First-principles data

compound  space group  method  remark  theoretical energy band gap [eV]  experimental value
ZnNdKTe3  Cmcm  HSE06  4f levels left out  2.03  -
SnGaCuSe4  I-4  an optimally tuned hybrid with spin-orbit coupling  -  1.72  SnGaCuSe4 (tetragonal): band gap = 1.42 eV
BiZn2VO6  P-1  r2SCANh  -  3.90  band gap = 2.4 eV (powder, diffuse reflectance)
Ti2Cs2O5  C2/m  HSE06  -  5.17  -